DFT results

crystal & symmetry & system & functional & remark & result & expt. \\
\hline
InGaN$_{2}$ & Pc & - & HISS & - & theoretical widest gap near the Fermi level 2.355 eV; theoretical gap between filled and empty levels 2.355 eV & In0.5Ga0.5N (alloy, wurtzite, P63mc): band gap 1.75 eV (film, 295 K, optical absorption) \\
Sc$_{2}$Se & P$\bar{3}$m1 & neutral point defect O$_\text{i}$, 27-atom cell, from the pure elements & HSE06 & doubtful: it includes the strain energy of another functional's geometry & defect formation energy -5.53 eV & - \\